| Compound | Symmetry | System | Theory | Calculated band-gap energy [eV] | lab value |
|---|---|---|---|---|---|
| (100)-oriented orthorhombic SrO₂ surface | Cmcm, No. 63 | 10.3 Å film | LDA | 2.81 | - |
| (11-20)-oriented rhombohedral YSc₂N surface | R-3m, No. 166 | 4.9 Å film | LDA | 0.00 | - |
| Sc2Pt2Pd2ZnCd | P-4m2 | - | GGA-PBEsol | 0.00 | - |
| tetragonal Ni₂AuCu | P4mm, No. 99 | - | HSEsol | 0.00 | - |
| (110)-oriented orthorhombic In₂AlP₃ surface | Cmc2₁, No. 36 | 4.0 Å film | r²SCAN | 2.51 | - |
| trigonal ordered HfS₁.₅Se₀.₅ | P-3m1, No. 164 | two-dimensional crystal, 1 layer | r2SCAN+D3(BJ) | 1.28 | - |
| Zr3TiS4Se4 | Cm | - | HSE06+D3(BJ) | 0.96 | - |
| orthorhombic ScAgSnS₃ | Cmcm, No. 63 | - | HISS | 1.51 | - |
| (11-20)-oriented rhombohedral PdNi₃ surface | R-3m, No. 166 | 7.7 Å film | HSE06 | 0.00 | - |
| (100)-oriented tetragonal LaFeCN surface | P4/nmm, No. 129 | 9.0 Å film | HSE06 | 0.00 | - |
| (010)-oriented orthorhombic ordered Cd₀.₂Zn₀.₈Se₀.₆Te₀.₄ surface | Imm2, No. 44 | 6.3 Å film | N12-SX | 2.07 | - |
| (0001)-oriented hexagonal RhCu₃Ga₃ surface | P6₃/m, No. 176 | 10.3 Å film | HISS | 0.00 | - |
| rhombohedral Cs₄BeAs₂ | R-3m, No. 166 | - | GGA-PBEsol | 0.93 | - |
| monoclinic InGa₅Te₃Se₃ | Cm, No. 8 | - | rev-vdW-DF2 | 0.70 | - |
| (100)-oriented orthorhombic ZnP₂ surface | Pna2₁, No. 33 | 4.6 Å film | HISS | 2.57 | bulk ZnP2 (P41212): band gap = 2.22 eV (4.2 K, indirect absorption edge) |
| monoclinic SrMg₂I₆ | C2/m, No. 12 | two-dimensional crystal, 1 layer | HSE06+D3 | 4.61 | - |
| (11-20)-oriented trigonal CsTlTe surface | P3m1, No. 156 | 9.9 Å film | HSE06 | 2.08 | - |
| ZrTa2MoC3 | Cm | - | HSE06 | 0.00 | - |
| orthorhombic TiFeH | Pmma, No. 51 | - | r2SCAN+rVV10 | 0.00 | - |
| monoclinic HgPH₃ | P2₁/m, No. 11 | two-dimensional crystal, 3 layers | HISS+SOC | 2.16 | - |
| (110)-oriented cubic MnCo₂Al surface | Fm-3m, No. 225 | 4.0 Å film | HSE06 | 0.00 | - |
| (010)-oriented monoclinic Cs₂PbZn₂S₄ surface | C2/m, No. 12 | 8.1 Å film | HSE06 | 2.63 | - |
| Au3VSe4 | P-43m | - | HSE06 | 1.28 | - |
| Fe4CoGa | P4/mmm | (101) surface, 10.8 Å film | HSE12s | 0.00 | - |